Benchmark for Na3OI (Pm-3m)

Lattice constant a: calculated: DFT (PBEsol) 4.672 Å; DFT (PBE) 4.738 Å | lab: 4.689 Å (295 K, powder X-ray diffraction)